DFT results

crystal	symmetry	system	experimental value	method	remark	result
Sr₃SiO	#62	-	-	r2SCAN+rVV10	-	net moment 0.00 μB per atom
barium pyrovanadate (Ba₂V₂O₇)	#2	-	-	r2SCAN meta-GGA	-	volume 16.4 Å³ per atom
Fe₉Zn	#166	-	-	r2SCAN meta-GGA	-	density 7.96 g/cm³; energy above competing phases 16 meV/atom; cohesive energy 4.33 eV/atom; states at Fermi level 0.72 per eV per atom
PbCuO₂	#74	-	-	HSE06 hybrid DFT	-	theoretical least direct gap 2.74 eV; density 8.78 g/cm³; energy above competing phases 42 meV/atom
OsIrSiP7	Pc	(21-1) surface	-	r2SCAN meta-GGA	may be polar	surface energy 1.41 J/m²
Ca₂Sc₅O₉	#12	-	-	r2SCAN meta-GGA	-	net moment 0.00 μB per atom
Sc4Si2N	Pbam	-	-	GGA-PBEsol	-	density 3.40 g/cm³; energy above competing phases 238 meV/atom; states at Fermi level 0.80 per eV per atom
Ba₇Ru₄O₁₅Cl₂	#166	-	volume = 17.79 Å³/atom (diffraction)	r2SCAN meta-GGA	-	volume 18.0 Å³ per atom
germanium disulfide (GeS₂)	#137	-	GeS2 (I-42d): volume = 22.88 Å³/atom (diffraction)	r2SCAN+D4	-	volume 23.1 Å³ per atom
copper selenate (CuSeO₄)	#2	-	CuSeO4 (phase not stated): formation enthalpy = -480.33 kJ/mol (single crystal, 298 K, solution calorimetry)	r2SCAN meta-GGA	-	energy of formation -0.68 eV per atom
Mn₉Pd₁₀Ge₈	#146	-	-	r2SCAN meta-GGA	-	net moment 1.31 μB per atom
Na₄Cu₆Mg₂As₄SeS₁₂	#121	-	-	r2SCAN meta-GGA	-	volume 22.6 Å³ per atom
V2CSe2	P-3m1	-	-	r2SCAN meta-GGA	-	bulk modulus 49 GPa
ScSn₂	#180	-	-	r2SCAN meta-GGA	-	shear modulus 37 GPa; Young's modulus 96 GPa
SrMgO2	Pnma	(100) surface	-	r2SCAN meta-GGA	-	surface energy 1.17 J/m²
YPtAl	#62	-	-	r2SCAN meta-GGA	-	spin polarisation of the current, negative for the minority spin 0.00 %; lowest plasma frequency of any direction 2.88 eV; highest plasma frequency of any direction 3.87 eV; resistivity times mean free path 19.2 10⁻¹⁶ Ω m²; resistivity times mean free path, along the best axis 16.7 10⁻¹⁶ Ω m²; resistivity times mean free path, along the worst axis 25.4 10⁻¹⁶ Ω m²
B6As	R-3m	-	-	r2SCAN meta-GGA	-	net moment 0.00 μB per atom
BiCuS	Pnma	(201) surface, slab: large	-	r2SCAN meta-GGA	-	adsorption energy of H by r2SCAN -0.02 eV; adsorption energy of Cl by r2SCAN -0.88 eV; adsorption energy of H less that of Cl by r2SCAN 0.86 eV
LiLa2NbO6	P21/c	(10-1) surface	-	r2SCAN meta-GGA	-	surface energy 0.94 J/m²
Ti₂NbOs₂Au₂	#139	-	-	r2SCAN meta-GGA	-	net moment 0.00 μB per atom
In₁₃Ge₂B₂As₁₅S₆₄	#1	-	-	r2SCAN+rVV10	-	density 3.41 g/cm³; energy above competing phases 98 meV/atom; cohesive energy 3.39 eV/atom
Cu6Mg3Zn4Al4Se16	P1	-	-	DD-r2SCANH with spin-orbit coupling	-	theoretical band gap 2.11 eV
Cd2Al2O5	Ima2	(110) surface	-	r2SCAN meta-GGA	may be polar	surface energy 2.04 J/m²
MgNi₂(BO₃)₂	#58	-	-	r2SCAN+U	-	density 4.28 g/cm³; energy above competing phases 18 meV/atom
SnICl	#29	-	-	a learned potential, on a structure that the potential relaxed and DFT didn't	-	volume by a learned potential, on a structure that it relaxed and DFT didn't 31.60 Å³ per atom; formation energy by a learned potential, on a structure that it relaxed and DFT didn't -0.845 eV per atom; energy above rivals by a learned potential, on a structure that it relaxed and DFT didn't 24 meV per atom
hexagonal zirconium monoxide	-	-	-	GGA-PBEsol	-	net moment 0.00 μB per atom
Ag₂CdSnS₄	#6	-	-	HSE06 hybrid DFT	-	theoretical least direct gap 0.42 eV
Be₃GePN₅	#81	-	-	r2SCAN meta-GGA	-	shear modulus 175 GPa; Young's modulus 417 GPa
Si₁₁C₁₃	#185	-	-	HSE06 hybrid DFT	-	net moment 0.00 μB per atom
CaLaGe3	Cmcm	-	-	r2SCAN meta-GGA	-	volume 24.4 Å³ per atom
Ba₃SrTi₆HO₁₃	#65	-	-	r2SCAN meta-GGA	-	shear modulus 79 GPa; Young's modulus 200 GPa
MgAl₂CS₂(112̄2) surface	#164	-	-	r2SCAN+rVV10	-	surface energy 0.25 J/m²